DFT results

Compound, Symmetry, measured, Theory, Remark, Enthalpy of formation [eV atom⁻¹]
LiIrIn2, Fm-3m, -, BLYP, -, -0.3
AuCuSn2, P-3m1, -, PBE, -, -0.1
AuPd₂Sn, "P6̄m2, no. 187", -, r²SCAN+SOC, doubtful: it includes the strain energy of another functional's geometry, -0.2
tetragonal hafnium dihydride, -, formation enthalpy = -142 kJ/mol (H2 reaction calorimetry at 334 K), PET-OMat-S (machine-learned potential), -, -0.5
ZrTi₂TaN₄, "P4mm, no. 99", -, MACE-MPA-0 (machine-learned potential), -, -1.5
TiZr2N3, P-3m1, -, LDA+SOC, doubtful: it includes the strain energy of another functional's geometry, -2.1
CaCSe₃, "R3̄c, no. 167", -, MACE-MPA-0 (machine-learned potential), doubtful: it relaxed to a cell whose proportions differ from the given one's by over 8%, -0.4
Rb₂PdF₆, "Fm3̄m, no. 225", -, r2SCAN, -, -2.4